Simulation summary

Q: What does PET-MAD-S 1.6+D3(BJ) (machine-learned potential) give for a neutral At interstitial in SrRhO6At [P312] (27-atom supercell, referenced to the pure elements)?
A: The energy of formation is 3.6 eV.

Q: What does LDA give for a HgC4N2H4Br2(100) slab [C2/m] (17.9 Å thick)?
A: The calculated smallest direct gap is 1.978 eV.

Task: estimate the WC result for the neutral Au vacancy (12-fold site) in Au8AgIn2 [Immm] (simulation box of 33 atoms).
Answer: near-Fermi-level density of states (DOS, window half-width ≈ 0.4 eV) 0.322 states/eV per atom

Task: estimate the WC result for a cubic K2GeF6(110) slab (8.7 Å thick).
Answer: EA 2.0 eV

Task: estimate the r2SCAN+SOC result for a ZrAu2Al2(100) slab [P4/nmm] (8.1 Å thick) (remark: doubtful: it includes the strain energy of another functional's geometry).
Answer: surface energy σ 1.5 J/m^2

Q: What does HSE06 give for a Ta2Rh3(010) slab [Fdd2] (6.6 Å thick)?
A: The work function is 4.5 eV.

Q: What does PBEsol give for an Ag4Sn2Se5(10-11) slab [R-3m] (7.2 Å thick)?
A: The work function is 5.1 eV.

Q: What does SevenNet-0 (machine-learned potential) give for Sc4Cu3AgO8 [Imm2]?
A: The volume is 13 Å³/atom.

Q: What does PBEsol give for Te substituting for V in α-Cu3V2O8 [P-1] (1 in 4) (remark: doubtful: two programs disagree under PBEsol)?
A: The substitutional energy is 5.7 eV.

Q: What does r2SCAN give for a Ru atom occupying an Ir lattice site in Ti2IrAl3 [P63/mmc] (site fraction 1/6)?
A: The substitutional energy is 1.0 eV.

Q: What does PBEsol give for neutral antisite W on the Mo sublattice in TaW5Mo2 [I4/mmm] (simulation box of 32 atoms)?
A: The near-Fermi-level density of states (DOS, window half-width ≈ 0.4 eV) is 0.443 states/eV per atom.

Q: What does HSE06 give for the (101) surface of La9Ga4 [I4/m] (14.0 Å film)?
A: The work function is 2.7 eV.

Q: What does LDA give for the (100) surface of LuCo2Ge2 [I4/mmm] (3.9 Å film)?
A: The work function is 4.6 eV.

Task: estimate the r2SCAN result for a Bi atom occupying a Ge lattice site in SrCuPtGe2 [I-4m2] (site fraction 1/10).
Answer: substitutional energy 0.1 eV

Task: estimate the LDA result for a Cu2SnTe3(010) slab [Imm2] (19.3 Å thick) (remark: doubtful: it includes the strain energy of another functional's geometry).
Answer: surface energy σ 0.4 J/m^2

Q: What does WC give for PdCuGaO4 [Imma]?
A: The calculated energy gap between occupied and unoccupied states is 0.163 eV.

Task: estimate the MACE-MPA-0 (machine-learned potential) result for the neutral N vacancy in K4RuN6O12 [R-3] (46-atom supercell, referenced to the pure elements).
Answer: energy of formation 1.2 eV

Q: What does r2SCAN give for ferroelectric orthorhombic ZrO2?
A: The unit cell dimension a is 5.287 Å, the length of lattice vector b is 5.073 Å and the lattice parameter c is 5.098 Å.
Measurements on it find a = 5.26, b = 5.068, c = 5.077 Å (diffraction, on the paper's own axes).

Q: What does HSE06 give for the (010) surface of SnGe5 [P21/m] (6.2 Å film, hydrogen-capped)?
A: The calculated E_gap is 1.7 eV.

Q: What does r2SCAN give for the (110) surface of Y4HfN5 [I4/m] (10.7 Å film)?
A: The ⟨d_NN⟩ is 2.270 Å, the film thickness (nucleus to nucleus) is 9.459 Å and the minimum nearest-neighbour distance is 2.105 Å.

Q: What does PET-OMat-S (machine-learned potential) give for V4N2PAs [P-6m2]?
A: The volume is 11 Å³/atom.

Q: What does r2SCAN give for Pb3SeTe2 [Pmmn]?
A: The volume is 33 Å³/atom.

Task: estimate the HSE12s result for a vanadium atom occupying a Zr lattice site in ZrSiO4 [I41/amd] (site fraction 1/8).
Answer: calculated largest gap near E_F 4.220 eV, calculated energy gap between occupied and unoccupied states 4.220 eV, total magnetization of the cell 1 Bohr magnetons and largest local spin magnetic moment μ_spin 0.968 Bohr magnetons
When undoped ZrSiO4 (body-centred tetragonal, I41/amd) is measured, the band gap is 6.5 eV (approximate).

Task: estimate the r2SCAN result for a Sc3AsTe3(010) slab [P21/m] (3.9 Å thick).
Answer: ⟨d_NN⟩ 2.658 Å, film thickness (nucleus to nucleus) 3.346 Å and minimum nearest-neighbour distance 2.537 Å

Task: estimate the r2SCAN+rVV10 result for a TiCoNiZn(110) slab [F-43m] (4.1 Å thick).
Answer: work function 4.3 eV

Task: estimate the PBEsol result for Co7Ge3 [C2/m].
Answer: unit cell dimension a 12.47 Å, length of lattice vector b 3.740 Å, lattice parameter c 4.912 Å, ρ_calc 9.505 g/cm³, ⟨d_NN⟩ 2.345 Å and β (conventional cell) 106.0 °

Task: estimate the r2SCAN+D3(BJ) result for MgIn2 [C2/c].
Answer: near-Fermi-level density of states (DOS, window half-width ≈ 0.4 eV) 0.376 states/eV per atom

Q: What does r2SCAN+rVV10 give for Ge substituting for In in Nb4InGaB2 [P-6m2] (1 in 4)?
A: The substitutional energy is -0.1 eV.

Q: What does WC give for an Ag3Cu(110) slab [P4/mmm] (6.0 Å thick)?
A: The work function is 4.3 eV.

Task: estimate the PBEsol result for the (11-20) surface of Al2WO6 [P-31m] (7.2 Å film) (remark: doubtful: the cell's symmetry or starting geometry may have kept it from a lower structure).
Answer: surface energy σ 1.5 J/m^2

Task: estimate the PET-OMAD-S (machine-learned potential) result for TaWCN [P-6m2] (remark: without LO-TO splitting).
Answer: highest-frequency Γ mode without LO–TO splitting 731 cm^-1

Task: estimate the PBEsol result for In4N3As [Pmm2].
Answer: near-Fermi-level density of states (DOS, window half-width ≈ 0.4 eV) 0.091 states/eV per atom